MACE-MPA-0 (machine-learned potential) gives TaNbTi2C2 in P3m1 a formation energy of -0.64 eV/atom.
PET-OMat-S (machine-learned potential) predicts that Y2Pt2Ni in Immm has a bulk modulus of 121 GPa.
PBEsol predicts that ZrCdNAs in R-3m has a formation energy of -0.75 eV/atom.
TM predicts that Mg3MoP4 in Pmn21 (-0.5% uniaxial strain along [100]) has a volume of 23.2 Å³/atom.
r²SCAN gives Li3Ag3Sb2O8 in R3 a calculated band gap of 0.52 eV.
r²SCAN gives IrPS in P213 (uniaxial strain ε = +2.4% along [001]) a lowest optical phonon at the zone centre (negative if imaginary) of 135.1 cm⁻¹.
PBEsol predicts that ZnNi2Ga in Fm-3m has a density of states within about 0.2 eV of the Fermi level of 0.542 states/eV per atom and a mean Fermi velocity of 5.893 10⁵ m/s.
PET-MAD-S 1.6 (machine-learned potential) gives NaCdIrH6 in F-43m a volume of 9.2 Å³/atom.
HSE06 predicts that CdTiTeO6 in P312 has a lowest optical phonon at the zone centre (negative if imaginary) of 94.06 cm⁻¹.
HSE06 gives WInAl2 in I4/mmm a density of states within about 0.2 eV of the Fermi level of 0.623 states/eV per atom and a mean Fermi velocity of 3.047 10⁵ m/s.
PET-OMat-S (machine-learned potential) gives YPdCdGe2 in F222 a volume of 19.9 Å³/atom.
LDA predicts that HfTiO in P3m1 has a formation energy of -2.00 eV/atom.
HSE06 gives hcp nickel in P63/mmc ([1-100], [11-20] shear strain component = +3%) (remark: doubtful: the cell isn't fully relaxed) a density of states within about 0.2 eV of the Fermi level of 0.381 states/eV per atom, a spin polarisation near the Fermi level of -43.09 %, a largest spin moment on one atom of 0.966 μB, an energy relative to the unstrained cell of 46.12 meV/atom and a shear stress of 11.68 GPa. In the lab, unstrained Ni (fcc, Fm-3m) shows an ordered moment of 0.6 μB (for Ni, 0 K, neutron diffraction).
r²SCAN+D4 predicts that AuBiF4 in I41/amd (remark: without LO-TO splitting) has a highest zone-center phonon of 410 cm-1.
r²SCAN predicts that Nb5Ni in P4/mmm has a density of 8.635 g/cm³, a mean distance to the nearest neighbour of 2.775 Å, a lattice constant a of 3.281 Å, a lattice constant c of 9.344 Å and a mean distance from the Ni site to its 14 nearest neighbours of 2.924 Å.
r²SCAN gives CaRhCoP2 in I-4m2 ([110], [001] shear strain component = +4.5%) a calculated band gap of 0.00 eV.
HSE06+D3(BJ) gives Zr3MoS4Se2Te2 in P1 (remark: doubtful: it includes the strain energy of another functional's geometry) an energy of mixing from Mo2S2SeTe and Zr2S2SeTe in the Cm structure of 59.64 meV/atom.
PBEsol gives L12 CoPt3 a density of states within about 0.2 eV of the Fermi level of 1.368 states/eV per atom, a mean Fermi velocity of 3.235 10⁵ m/s, a spin polarisation near the Fermi level of -38.78 % and a largest spin moment on one atom of 1.944 μB. In experiments on it, the ordered moment is 1.64 μB (for Co, polarized neutron diffraction).
r²SCAN gives Al5AsSb4 in R3m a lowest optical phonon at the zone centre (negative if imaginary) of 40.74 cm⁻¹, a mean lattice thermal conductivity at 300 K of 37.25 W/(m K), a lattice thermal conductivity across the c axis at 300 K of 41.39 W/(m K) and a mean lattice thermal conductivity at 300 K with a single isotope of each element of 38.23 W/(m K).
r²SCAN gives Hf3ZrZn2In2 in I4mm a formation energy of -0.25 eV/atom.
LDA gives LaTiNiAs2 in I-4m2 a density of states within about 0.2 eV of the Fermi level of 0.972 states/eV per atom.
LDA predicts that Ga2Al4P5As in P3m1 has an electron effective mass of 0.33 m_e.
AM05 predicts that In4NAs3 in P3m1 (at 4.5 GPa) has a volume of 23.4 Å³/atom.
HSE06 gives K2CuIrH6 in P-3m1 a calculated smallest direct gap of 3.241 eV.